Calculated properties

compound & space group & case & method & remark & result & experiment \\
\hline
Sm-211 (BaSm$_2$CuO$_5$) & - & - & HSEsol & 4f levels left out & calculated smallest direct band-gap energy E$_{g}$,dir 3.67 eV & - \\
LiLuF4 & I41/a & - & BLYP & - & lattice constant a 5.219 angstrom; lattice parameter c 10.737 angstrom & a = 5.132, c = 10.59 Å (scheelite type) \\
FePS$_{3}$ & C2/m, #12 & - & r2SCAN meta-GGA & - & average volume per atom 20.3 Å^3/atom & volume 19.57 Å³/atom (diffraction) \\
hcp Co & P6$_{3}$/mmc, #194 & - & GGA-PBEsol & - & average volume per atom 10.4 Å^3/atom & volume 11.08 Å³/atom (diffraction) \\
Ba6SbB3S12 & P21/c & - & DFT-LDA & - & average volume per atom 23.7 Å^3/atom & volume 25.59 Å³/atom (293 K, diffraction) \\
claudetite (As2O3) & P21/c & - & HSEsol & - & calculated energy band gap 5.11 eV & band gap 4.0 eV (monoclinic) \\
orthorhombic Ca$_{2}$Ge & - & - & optB88-vdW & - & E$_{form}$ -0.72 eV/atom & - \\
GaCr$_{2}$C & P6$_{3}$/mmc, #194 & - & vdW-DF3-opt2 & in its own antiferromagnetic order & net magnetic moment μ 0.00 μB per atom & - \\
double perovskite TaAlCa$_{2}$O$_{6}$ & - & - & RPBE & - & average volume per atom 11.7 Å^3/atom & - \\
zinc-blende ZnS & - & - & revPBE+D3 & - & ε$_{inf}$ 5.81 & electronic permittivity 5.13 \\
CrCl2 & Pnnm & - & vdW-DF2 & - & lattice constant a 6.078 angstrom; cell parameter along the b axis 6.940 angstrom; lattice parameter c 3.520 angstrom & a = 6.624, b = 5.974, c = 3.488 Å (X-ray powder diffraction, on the paper's own axes) \\
Cr$_{2}$CdSe$_{4}$ spinel & - & - & vdW-DF2 & - & μ$_{spin}$(Cr) 2.92 Bohr magnetons & - \\
EuO & Fm$\bar{3}$m, #225 & - & revPBE & - & elastic stiffness coefficient c$_{33}$ 174 GPa; elastic stiffness coefficient c$_{44}$ 54.4 GPa; elastic stiffness coefficient c$_{66}$ 54.4 GPa & C44 54.2 GPa (78 K) \\
L12 Al$_{3}$Sc & - & - & GGA-PBEsol & - & E$_{form}$ -0.47 eV/atom & formation enthalpy -174 kJ/mol (L12 ordered cubic, 300 K) \\
spinel Sn$_{3}$N$_{4}$ & - & - & rVV10 & - & shear modulus of a randomly oriented polycrystal 89.7 GPa; polycrystalline elastic modulus E 224 GPa; Poisson coefficient ν in the isotropic approximation 0.250; elastic stiffness coefficient c$_{11}$ 228 GPa; elastic stiffness coefficient c$_{12}$ 110 GPa; elastic stiffness coefficient c$_{13}$ 110 GPa & shear modulus 64 GPa (γ, spinel, nanoindentation) \\
WCl$_{4}$ & C2/m, #12 & - & r2SCAN meta-GGA & - & average volume per atom 24.8 Å^3/atom & - \\
chalcopyrite ZnGeP$_{2}$ & - & structure from r2SCAN relaxation & DD-r²SCANH with spin-orbit coupling & - & calculated energy band gap 1.88 eV & band gap 2.2 eV \\
Fe$_{4}$PrP$_{12}$ & Im$\bar{3}$, #204 & - & BLYP & - & average volume per atom 15.0 Å^3/atom & volume 14.03 Å³/atom (diffraction) \\
HgBa$_{2}$S$_{5}$ & Pnma, #62 & - & MS2 & - & E$_{form}$ -1.28 eV/atom & - \\
Ni$_{3}$P & I$\bar{4}$, #82 & - & PBE+U & in its own antiferromagnetic order & net magnetic moment μ 0.00 μB per atom & - \\
Mo & - & - & optB86b-vdW & - & shear modulus of a randomly oriented polycrystal 122 GPa; polycrystalline elastic modulus E 318 GPa; Poisson coefficient ν in the isotropic approximation 0.304; elastic stiffness coefficient c$_{11}$ 476 GPa; elastic stiffness coefficient c$_{12}$ 168 GPa; elastic stiffness coefficient c$_{13}$ 168 GPa & shear modulus 125.6 GPa (bcc, polycrystal, 293 K), Young's modulus 331 GPa (wire filament), Poisson's ratio 0.32, C11 460 GPa (bcc), C12 163 GPa (body-centered cubic, quoted earlier experiment) \\
rock-salt RbF & - & - & HSEsol & - & Debye temperature (Θ$_{D}$) 231 K & Debye temperature 228 K \\
AlNaGe & P4/nmm, #129 & - & vdW-DF3-opt2 & - & lattice constant a 4.158 angstrom; lattice parameter c 7.343 angstrom & a = 4.163, c = 7.415 Å (anti-PbFCl type, tetragonal, XRD) \\
V$_{4}$KO$_{10}$ & Cmcm, #63 & - & PBE+U & - & E$_{form}$ -2.40 eV/atom & - \\